When AuIn3 (space group C2/m) is calculated with PET-OMat-S (machine-learned potential) (remark: doubtful), the K0 is 39 GPa.
We ran DFT-LDA on Sn3C2Ge (space group I-4m2) and found that its K0 is 102 GPa.
When BaTiO3 (space group Pm-3m) (on the lattice of BaPbO3) is calculated with GGA-PBEsol, the K0 is 52 GPa. In the lab, unstrained BaTiO3 (tetragonal, P4mm) shows a bulk modulus of 177 GPa (polycrystal, 293 K, isotropic average from single-crystal data).
When TaW2CN2 (space group P3m1) is calculated with MACE-MPA-0 (machine-learned potential), the K0 is 316 GPa.
When Mn2NCl (space group P3m1) is calculated with PET-OMat-S (machine-learned potential), the K0 is 117 GPa.
We ran SevenNet-0+D3(BJ) (machine-learned potential) on RbLiBi2O4 (space group C2) and found that its K0 is 23 GPa.
When CoAuNi2Si4 (space group Pm) is calculated with GFN1-xTB (tight binding) (remark: doubtful: it relaxed to a cell whose proportions differ from the given one's by over 8%), the K0 is 108 GPa.
We ran GGA-PBEsol on Ta2NbN3 (space group P-62c) and found that its K0 is 319 GPa.
We ran MACE-MPA-0 (machine-learned potential) on Ag2NiSn (space group Pm) and found that its K0 is 79 GPa.
When Al2GaP2As (space group P3m1) is calculated with GGA-PBEsol, the K0 is 81 GPa.
When HgGa2S4 (space group P1) is calculated with SevenNet-l3i5 (machine-learned potential), the K0 is 38 GPa. Experimentally, HgGa2S4 (I-4) has a bulk modulus of 48.4 GPa (powder, high-pressure XRD in methanol-ethanol).
When CaGeMoO6 (space group P312) is calculated with PET-MAD-S 1.6 (machine-learned potential), the K0 is 115 GPa.